Simulation summary

With PET-OMat-S (machine-learned potential), we obtain for Ta2Ni5Pd5 (Pmmm) (-2% strain applied along the [010] axis) an energy relative to the unstrained cell of 2.685 meV/atom and a uniaxial stress, positive in tension of -3.071 GPa.
With DFT (PBEsol), we obtain for SrAu3Pb (P4/nmm) a calculated band gap of 0.00 eV.
With hybrid DFT (HSE06), we obtain for cristobalite-type GeO2 (P4_12_12) (strained +3.6% in shear between [100] and [001]) a mean electron effective mass of 0.45 m_e.
Calculations on TaTi2SiC4 (P3m1) (-1.5% biaxial strain in the (10-10) plane) with DFT (PBEsol) yield a density of states within about 0.2 eV of the Fermi level of 0.279 states/eV per atom, an energy relative to the unstrained cell of 5.476 meV/atom and a mean in-plane stress, positive in tension of -4.728 GPa.
With PET-OMAD-S (machine-learned potential), we obtain for Mg6InAl (P4/mmm) a shear modulus (Hill average) of 21.04 GPa, a Young's modulus (Hill average) of 53.80 GPa, an elastic constant C11 of 65.03 GPa, an elastic constant C12 of 27.45 GPa, an elastic constant C13 of 29.02 GPa and an elastic constant C33 of 63.35 GPa.
With DFT (r2SCAN), we obtain for Nb2CoCu (I4/mmm) (+3% strain applied along the [110] axis) a lattice constant a of 3.883 Å, a lattice constant c of 15.46 Å, a density of 8.790 g/cm³, a mean distance to the nearest neighbour of 2.573 Å, a shortest distance from Nb to its first shell of neighbours of 2.499 Å and a longest distance from Nb to its first shell of neighbours of 3.003 Å.
With r2SCAN+D3(BJ), we obtain for VNi2Te6 (C2/m) a density of states within about 0.2 eV of the Fermi level of 0.297 states/eV per atom, a spin polarisation near the Fermi level of 22.64 % and a largest spin moment on one atom of 1.970 μB.
Calculations on HfZr3S8 (C2/m) (strained +3.6% in shear between [010] and [100]) with rev-vdW-DF2 yield an energy relative to the unstrained cell of 1.422 meV/atom and a shear stress of 0.560 GPa.
Calculations on UHg2 (P6/mmm) with DFT (LDA) yield a lowest optical phonon at the zone centre (negative if imaginary) of 50.51 cm⁻¹.
With hybrid DFT (HSE06), we obtain for CdSiCl6 (R-3) a calculated band gap of 3.66 eV.
When unstrained NbRu2Al (Fm-3m) is measured, the volume is 14.43 Å³/atom (diffraction). Calculations on NbRu2Al (P4/mmm) (-1.5% isotropic strain within the (100) plane) with MACE-MPA-0 (machine-learned potential) yield a volume of 14.7 Å³/atom.
With MACE-MPA-0 (machine-learned potential), we obtain for Ca3Ag3As2Sb (P-62m) a lowest optical phonon at the zone centre (negative if imaginary) of 56.47 cm⁻¹.
Calculations on K4Au2PBi (Amm2) (+2% uniaxial strain along [100]) with hybrid DFT (HSE06) (remark: doubtful) yield a hole mass (harmonic mean over directions) of 1.073 m_e.
With MACE-MPA-0 (machine-learned potential), we obtain for GdCoAl2 (Cmmm) a formation energy of -0.47 eV/atom.
With WC, we obtain for KMg4Bi3 (P4/mmm) a volume of 31.5 Å³/atom.
With optB88-vdW, we obtain for TiInF6 (R-3m) a density of states within about 0.2 eV of the Fermi level of 0.402 states/eV per atom and a largest spin moment on one atom of 0.000 μB.
Calculations on Li9NSe3 (Pm-3m) with HSE06+BSE yield a median energy of the optical transitions of 5.499 eV.
In the lab, NiTa2O6 (P42/mnm) shows a volume of 11.33 Å³/atom (diffraction). Calculations on NiTa2O6 (Cmmm) with DFT (r2SCAN) (remark: not the ground state) yield a volume of 11.4 Å³/atom.
Calculations on cubic perovskite RbNiF3 with SevenNet-0 (machine-learned potential) yield a shear modulus (Hill average) of 32.44 GPa, a Young's modulus (Hill average) of 84.48 GPa, a highest zone-centre vibration of the computed cell of 432.2 cm⁻¹, a Poisson's ratio (Hill average) of 0.302, a longitudinal speed of sound in a polycrystal of 4.926 km/s and a transverse speed of sound in a polycrystal of 2.623 km/s.
Calculations on YPtSn (F-43m) with MACE-MPA-0 (machine-learned potential) yield a lowest optical phonon at the zone centre (negative if imaginary) of 87.94 cm⁻¹.
With DFT (PBEsol), we obtain for Zr2SeS (P2_1/m) a density of 6.591 g/cm³ and a mean distance to the nearest neighbour of 2.604 Å.
With DFT (r2SCAN), we obtain for Cd4STe3 (P3m1) a lattice constant a of 4.523 Å, a lattice constant c of 14.79 Å, a density of 5.478 g/cm³ and a mean distance to the nearest neighbour of 2.728 Å.
Calculations on Ti4AlC2Se (P-6m2) with PBEsol+DMFT yield a largest lasting moment of a d shell in the paramagnet of 0.054 μB, a largest instantaneous moment of a d shell of 1.556 μB and a mass enhancement of the quasiparticles of 1.114.
Calculations on CoMoIrRh (Pmmm) with OFR2 yield a density of states within about 0.2 eV of the Fermi level of 1.002 states/eV per atom and a mean Fermi velocity of 3.144 10⁵ m/s.
With DFT (LDA), we obtain for SnPt2MoTe8 (P2/m) a calculated band gap of 0.00 eV.
Calculations on ScAlO3 (R-3) with SCAN (remark: doubtful: it includes the strain energy of another functional's geometry) yield a formation energy of -3.59 eV/atom.
Calculations on SrAu2P2 (I4/mmm) with hybrid DFT (HSE06) yield a calculated band gap of 0.00 eV.
With DFT (LDA), we obtain for Mn3Fe2Pd2 (R3m) (with the lattice vectors of Mn3Fe2Co2) a density of states within about 0.2 eV of the Fermi level of 1.326 states/eV per atom.
Calculations on PbH4 (C2/c) (2 GPa) with r2SCAN+rVV10 (remark: doubtful) yield a hole mass (harmonic mean over directions) of 0.898 m_e.
With SCAN, we obtain for NaLi2AcP2 (P-3m1) a hole mass (harmonic mean over directions) of 0.465 m_e and a median energy of the optical transitions of 4.366 eV.
Calculations on In3GaAl3As7 (R3m) with PET-OMAD-S+D3(BJ) (machine-learned potential) yield a volume of 24.3 Å³/atom.
With GLLB-SC, we obtain for Hf2RuPdBi2 (I-42d) a calculated smallest direct gap of 0.242 eV.